DFT results

monoclinic intermetallic TaPt₃ (P2₁/m) by AM05 -> unit-cell parameter a 4.860 angstrom, b-axis length 5.525 angstrom, c lattice constant 9.256 angstrom, β angle 100.63 deg
cubic intermetallic CeRh₃ (Pm3̄m) by BLYP -> unit-cell parameter a 4.146 angstrom; vs observed: a = 4.015 Å (polycrystal, powder X-ray diffraction)
cubic neodymium telluride Nd₃Te₄ (I4̄3d) by LAK -> unit-cell parameter a 9.731 angstrom; vs observed: a = 9.43 Å (diffraction)
NiAs-type PtSn by r2SCANh -> unit-cell parameter a 4.121 angstrom, c lattice constant 5.466 angstrom; vs observed: a = 4.111, c = 5.446 Å (niggliite)